Computed values

Calculations on orthorhombic bismuth selenide (Pnma, #62) with r2SCAN+D3(BJ) yield a crystal density of 7.653 g/cm^3, a mean nearest-neighbour distance of 2.776 angstrom, a lattice parameter a of 11.97 angstrom, a lattice parameter b of 4.118 angstrom, a c-axis length of 11.53 angstrom and a Bi–neighbour distance averaged over the 3 closest atoms of 2.809 angstrom. When Bi2Se3 (Pnma) is measured, a = 11.83, b = 4.09, c = 11.62 Å (diffraction, on the paper's own axes). When Bi2Se3 (R-3m) is measured, the density is 7.7 g/cm³ (293 K).
With r2SCAN, we obtain for c-boron phosphide (-2% biaxial strain in the (110) plane) a crystal density of 3.089 g/cm^3, a mean nearest-neighbour distance of 1.929 angstrom, a shortest P nearest-neighbour distance of 1.929 angstrom, a maximum distance from P to its first-shell neighbors of 1.950 angstrom and a lattice strain Δd/d0 of the (110) planes of 0.507 %. As measured, unstrained BP (sphalerite, F-43m) has a density of 2.89 g/cm³ (300 K, pycnometry).
Calculations on Mg3La3Sc3CdIn2 (Imm2, #44) with r2SCAN yield a crystal density of 5.012 g/cm^3, a mean nearest-neighbour distance of 3.250 angstrom, a lattice parameter a of 5.323 angstrom, a lattice parameter b of 15.97 angstrom, a c-axis length of 7.534 angstrom and an In–neighbour distance averaged over the 8 closest atoms of 3.263 angstrom.
Calculations on HfFeIrIn (F-43m, #216) with r2SCAN yield a crystal density of 14.09 g/cm^3, a mean nearest-neighbour distance of 2.746 angstrom, a lattice parameter a of 6.343 angstrom and an average distance from the Hf site to its 8 nearest neighbors of 2.746 angstrom.
Calculations on BaCaOsO6 (P3, #143) with r2SCAN yield a crystal density of 6.476 g/cm^3, a mean nearest-neighbour distance of 2.003 angstrom, a lattice parameter a of 5.559 angstrom, a c-axis length of 4.442 angstrom, a Ca–neighbour distance averaged over the 6 closest atoms of 2.459 angstrom and a Ba–neighbour distance averaged over the 6 closest atoms of 2.724 angstrom.
Calculations on TaNbCo4Al6 (I4/mmm, #139) with r2SCAN yield a crystal density of 7.151 g/cm^3, a mean nearest-neighbour distance of 2.510 angstrom, a lattice parameter a of 4.007 angstrom, a c-axis length of 19.42 angstrom and an average distance from the Co site to its 8 nearest neighbors of 2.450 angstrom.
Calculations on FeNiSi8 (Cmmm) with PBEsol yield a crystal density of 4.013 g/cm^3, a mean nearest-neighbour distance of 2.293 angstrom, a lattice parameter a of 5.289 angstrom, a lattice parameter b of 10.15 angstrom, a c-axis length of 5.226 angstrom and an average distance from the Ni site to its 8 nearest neighbors of 2.310 angstrom.
With r2SCAN, we obtain for Fr2TlInI6 (Fm-3m, #225) a crystal density of 5.215 g/cm^3, a mean nearest-neighbour distance of 3.266 angstrom, a lattice parameter a of 12.48 angstrom and a first-shell ⟨d⟩ at the I site of 2.931 angstrom.
With r2SCAN, we obtain for B2PSb (R3m, #160) a crystal density of 4.878 g/cm^3, a mean nearest-neighbour distance of 2.052 angstrom, a lattice parameter a of 3.474 angstrom, a c-axis length of 34.07 angstrom and an average distance from the B site to its 4 nearest neighbors of 2.130 angstrom.
Calculations on CrNi3Zn2 (P4/mmm, #123) with r2SCAN yield a crystal density of 8.795 g/cm^3, a mean nearest-neighbour distance of 2.486 angstrom, a lattice parameter a of 2.548 angstrom, a c-axis length of 10.43 angstrom and an average distance from the Cr site to its 12 nearest neighbors of 2.495 angstrom.
Calculations on Sc2BiO2 (I4/mmm, #139) with PBEsol yield a crystal density of 6.568 g/cm^3, a mean nearest-neighbour distance of 2.326 angstrom, a lattice parameter a of 3.634 angstrom, a c-axis length of 12.67 angstrom and an average distance from the Sc site to its 4 nearest neighbors of 2.064 angstrom.
With r2SCAN, we obtain for B2 cobalt aluminide (Pm-3m, #221) a crystal density of 6.354 g/cm^3, a mean nearest-neighbour distance of 2.443 angstrom and a Co–neighbour distance averaged over the 8 closest atoms of 2.443 angstrom. Experiment gives it a density of 6.04 g/cm³ (cubic, theoretical density).